At the SG4 level, Cd substituting for Ga (9-fold site) in CaCo2Ga3 (space group Cmcm) (1 in 12) shows a DOS near E_F (about ±0.4 eV) of 0.737 states/eV per atom.
At the r²SCAN level, neutral interstitial nitrogen in Ag4Al7 intermetallic (space group P1) (33-atom supercell) shows a DOS near E_F (about ±0.4 eV) of 0.290 states/eV per atom.
According to optB88-vdW, neutral interstitial chromium in chromium tin oxide (CrSnO4) (space group I-4m2) (30-atom supercell) has a DOS near E_F (about ±0.4 eV) of 0.220 states/eV per atom, a near-E_F spin polarization of 98.02 %, a total magnetic moment per cell of 16 Bohr magnetons and a maximum atom-resolved spin moment of 2.995 Bohr magnetons.
At the r²SCAN level, Ta substituting for Sc in rock-salt ScSe (space group Fm-3m) (1 in 16) shows a DOS near E_F (about ±0.4 eV) of 0.595 states/eV per atom.
According to LDA, V4W5 intermetallic (space group I4/mmm) has a DOS near E_F (about ±0.4 eV) of 0.772 states/eV per atom.
At the HSEsol level, a neutral palladium-site vacancy (11-fold site) in Pd6Sb2P (space group P31m) (27-atom supercell) shows a DOS near E_F (about ±0.4 eV) of 0.398 states/eV per atom.
According to r²SCAN, titanium zirconium nitride (TiZr2N) (space group C2/m) has a DOS near E_F (about ±0.4 eV) of 0.677 states/eV per atom.
At the HSE06 level, a zirconium dopant on a titanium site in gamma-TiAl (1/16 substitution) shows a DOS near E_F (about ±0.4 eV) of 0.604 states/eV per atom.
At the HSE03 level, Hf4ScNb11C16 (space group Immm) shows a DOS near E_F (about ±0.4 eV) of 0.268 states/eV per atom.
According to rev-vdW-DF2, a chlorine dopant on a tellurium site in 1T-SiTe2 (1/18 substitution) has a DOS near E_F (about ±0.4 eV) of 0.451 states/eV per atom.
According to PBEsol, Cd3TeSe2 (space group C2) has a DOS near E_F (about ±0.4 eV) of 0.061 states/eV per atom and a CdTe–CdSe mixing energy (P3121 endmembers as reference) of 9.999 meV atom⁻¹.
At the HSEsol level, Cd substituting for Sn in Ta3Sn (space group Pm-3n) (12.5% Cd) shows a DOS near E_F (about ±0.4 eV) of 0.808 states/eV per atom.
At the r²SCAN level, a neutral molybdenum-site vacancy (site 4 of 4) in tantalum tungsten molybdenum phosphide (TaWMo4P6) (space group P1) (36-atom supercell) shows a DOS near E_F (about ±0.4 eV) of 0.385 states/eV per atom.
At the HSE06 level, a cobalt dopant on a rhodium site in Y2Ir3Rh intermetallic (space group R-3m) (1/4 substitution) shows a DOS near E_F (about ±0.4 eV) of 0.523 states/eV per atom.
At the vdW-DF2 level, Ca2Pd2Ag intermetallic (space group C2/m) shows a DOS near E_F (about ±0.4 eV) of 0.348 states/eV per atom.
At the r²SCAN level, hafnium zirconium tungsten nitride (Hf2ZrW3N6) (space group P3) shows a DOS near E_F (about ±0.4 eV) of 0.155 states/eV per atom and a HfWN2–ZrWN2 mixing energy (P-6 endmembers as reference) of 2.465 meV atom⁻¹.
According to TM, In substituting for Mg in Mg3RhPd2Ga3 (space group P-62m) (1 in 9) has a DOS near E_F (about ±0.4 eV) of 0.408 states/eV per atom.
At the PBEsol level, scandium tungsten silicide (Sc6WSi7) (space group P-1) (dopants close together) (remark: doubtful: the average over energy may be far from the value at the Fermi level itself, and can even change the other way) shows a DOS near E_F (about ±0.4 eV) of 0.485 states/eV per atom.
At the r²SCAN level, HfNi2ZnAl4 (space group I4/mmm) shows a DOS near E_F (about ±0.4 eV) of 0.363 states/eV per atom.
At the v2-sregTM level, neutral interstitial oxygen in Pt3Pd3GeSi2 (space group P3) (27-atom supercell) shows a DOS near E_F (about ±0.4 eV) of 0.298 states/eV per atom.
At the HSE03 level, CaPdIn4 (space group Cmcm) shows a DOS near E_F (about ±0.4 eV) of 0.323 states/eV per atom.
At the HSE06 level, Ta5V4Mo intermetallic (space group Cm) shows a DOS near E_F (about ±0.4 eV) of 0.982 states/eV per atom and a V9Mo–Ta9Mo mixing energy (C2/m endmembers as reference) of 12.30 meV atom⁻¹.
According to OFR2, a gold dopant on a platinum site in Ru4Pt intermetallic (space group P63/mmc) (25% Au doping) has a DOS near E_F (about ±0.4 eV) of 0.943 states/eV per atom.
According to HISS, C substituting for N in Sr2RhPtN (space group P4/mmm) (1 in 6) has a DOS near E_F (about ±0.4 eV) of 0.233 states/eV per atom.
At the r²SCAN level, an arsenic dopant on a nitrogen site (6-fold site) in yttrium tantalum nitride (Y4TaN5) (space group I4) (1/20 substitution) shows a DOS near E_F (about ±0.4 eV) of 0.233 states/eV per atom.
According to PBEsol, triclinic CuWO4 (remark: not the ground state) has a DOS near E_F (about ±0.4 eV) of 0.209 states/eV per atom, a near-E_F spin polarization of -23.93 % and a maximum atom-resolved spin moment of 0.607 Bohr magnetons. Experimentally, it has an ordered moment of 0.67 μB (triclinic cuproscheelite, for Cu).
At the PBEsol level, calcium ruthenium germanide (Ca3Ru4Ge4) (space group I-43m) shows a DOS near E_F (about ±0.4 eV) of 0.540 states/eV per atom.
At the r²SCAN level, Nb substituting for W in SrWGaO5 (space group C2/c) (1 in 4) shows a DOS near E_F (about ±0.4 eV) of 0.278 states/eV per atom.
At the OFR2 level, La substituting for Mo in MoN (space group P3m1) (1 in 18) shows a DOS near E_F (about ±0.4 eV) of 0.497 states/eV per atom.
At the HSE06 level, a neutral palladium-site vacancy (site 4 of 7) in Fe3Pd13 intermetallic (space group Amm2) (32-atom supercell) shows a DOS near E_F (about ±0.4 eV) of 0.435 states/eV per atom, a near-E_F spin polarization of -53.32 %, a total magnetic moment per cell of 28.77 Bohr magnetons and a maximum atom-resolved spin moment of 3.831 Bohr magnetons.
According to HSE06, Cu substituting for Ni in Heusler LiNi2Ge (space group Fm-3m) (1 in 16) has a DOS near E_F (about ±0.4 eV) of 0.413 states/eV per atom.
At the HSE06 level, neutral interstitial oxygen in ScPd6Sn2 intermetallic (space group P-62m) (27-atom supercell) shows a DOS near E_F (about ±0.4 eV) of 0.259 states/eV per atom.